Simulation summary

1. MnMoO4 in Cmmm: r²SCAN+U ΔHf -2.0 eV/atom [lab value: MnMoO4 (C2/m): formation enthalpy -1190 kJ/mol (298 K, thermochemical tables)]
2. GdCrIr4 in Cmmm: r2SCAN meta-GGA ΔHf -0.3 eV/atom
3. NdRhAs in I41md: r2SCAN meta-GGA ΔHf -1.2 eV/atom
4. lead tungstate (PbWO4) in Cmc2_1: HSE06 hybrid DFT ΔHf -1.8 eV/atom [lab value: PbWO4 (I41/a): formation enthalpy -1.937 eV/atom (298 K, Kubaschewski's thermochemical tables)]
5. NaInSn in P3112: r2SCAN meta-GGA ΔHf -0.2 eV/atom
6. PbFCl-type europium oxychloride: r2SCAN meta-GGA ΔHf -2.9 eV/atom [lab value: formation enthalpy -903.4 kJ/mol (solution calorimetry in 1.000 N HCl)]
7. LiAgF4 in P2_1/c: r²SCAN+rVV10 ΔHf -1.9 eV/atom
8. Mn2(NH3)S2 in P21/m: r²SCAN+rVV10 ΔHf -0.7 eV/atom